{"formula": "strontium", "sg": "Fm-3m, cubic", "xc": "PBE+D3", "elastic constant C33 [GPa]": 15.2, "elastic constant C44 [GPa]": 15.5, "elastic constant C66 [GPa]": 15.5, "experiment": "C44 9.9 GPa (from measured phonon spectra)"}
{"formula": "zinc-blende BP", "sg": "F-43m", "xc": "revPBE", "elastic constant C33 [GPa]": 332, "elastic constant C44 [GPa]": 181, "elastic constant C66 [GPa]": 181, "experiment": "C44 160 GPa (zincblende, 298 K, Brillouin scattering)"}
{"formula": "chalcopyrite silver gallium sulfide", "sg": "I-42d, tetragonal", "xc": "PBE+D3", "elastic constant C33 [GPa]": 77.7, "elastic constant C44 [GPa]": 21.7, "elastic constant C66 [GPa]": 32.4, "experiment": "C33 75.8 GPa (tetragonal, single crystal, 298 K), C44 24.1 GPa (chalcopyrite, Brillouin scattering), C66 30.8 GPa (chalcopyrite, Brillouin scattering)"}
{"formula": "europium hexaboride", "sg": "Pm-3m, cubic", "xc": "PBE+D3", "elastic constant C33 [GPa]": 456, "elastic constant C44 [GPa]": 66.1, "elastic constant C66 [GPa]": 66.1, "experiment": "C44 60 GPa (single crystal, 200 K, ultrasonic)"}
{"formula": "rock salt sodium bromide", "xc": "r²SCAN+rVV10", "elastic constant C33 [GPa]": 53.6, "elastic constant C44 [GPa]": 11.0, "elastic constant C66 [GPa]": 11.0, "experiment": "C44 10.7 GPa (4.2 K)"}
{"formula": "L12 Rh3Nb", "xc": "OFR2", "elastic constant C33 [GPa]": 439, "elastic constant C44 [GPa]": 196, "elastic constant C66 [GPa]": 196}
{"formula": "NaLiHSiB3O8", "sg": "P21/c", "xc": "optB88-vdW", "elastic constant C33 [GPa]": 130, "elastic constant C44 [GPa]": 34.5, "elastic constant C66 [GPa]": 29.9}
{"formula": "AlNb4C3 MAX phase", "xc": "PBE", "elastic constant C33 [GPa]": 345, "elastic constant C44 [GPa]": 160, "elastic constant C66 [GPa]": 151}
{"formula": "scandium fluoride", "sg": "Pm-3m, cubic", "xc": "LDA", "elastic constant C33 [GPa]": 281, "elastic constant C44 [GPa]": 17.9, "elastic constant C66 [GPa]": 17.9}
{"formula": "KF", "sg": "Fm-3m", "xc": "BEEF-vdW", "elastic constant C33 [GPa]": 54.9, "elastic constant C44 [GPa]": 13.4, "elastic constant C66 [GPa]": 13.4, "experiment": "C44 12.52 GPa (NaCl type, single crystal, 300 K, adiabatic)"}
{"formula": "Ti2AlN", "sg": "P63/mmc", "xc": "SCAN", "elastic constant C33 [GPa]": 306, "elastic constant C44 [GPa]": 138, "elastic constant C66 [GPa]": 135}
{"formula": "chalcopyrite-type zinc germanium phosphide", "xc": "BEEF-vdW", "elastic constant C33 [GPa]": 116, "elastic constant C44 [GPa]": 62.1, "elastic constant C66 [GPa]": 61.2}
{"formula": "AgYbGe", "sg": "P-62m, hexagonal", "xc": "vdW-DF3-opt2", "elastic constant C33 [GPa]": 107, "elastic constant C44 [GPa]": 52.0, "elastic constant C66 [GPa]": 31.1, "experiment": "C33 39.7 GPa (ZrNiAl type, single crystal, 4.2 K, ultrasonic phase comparison), C44 34.4 GPa (ZrNiAl type, single crystal, 4.2 K, ultrasonic phase comparison), C66 25 GPa (ZrNiAl type, single crystal, 4.2 K, ultrasonic phase comparison)"}
{"formula": "NaBrO3", "sg": "P213", "xc": "optB88-vdW", "elastic constant C33 [GPa]": 64.7, "elastic constant C44 [GPa]": 17.4, "elastic constant C66 [GPa]": 17.4, "experiment": "C44 15.06 GPa (single crystal)"}
{"formula": "orthorhombic perovskite OsNaO3", "xc": "vdW-DF3-opt2", "elastic constant C33 [GPa]": 256, "elastic constant C44 [GPa]": 65.8, "elastic constant C66 [GPa]": 72.8}
{"formula": "CaPtO3", "sg": "Cmcm", "xc": "r²SCANh", "elastic constant C33 [GPa]": 352, "elastic constant C44 [GPa]": 75.0, "elastic constant C66 [GPa]": 97.4}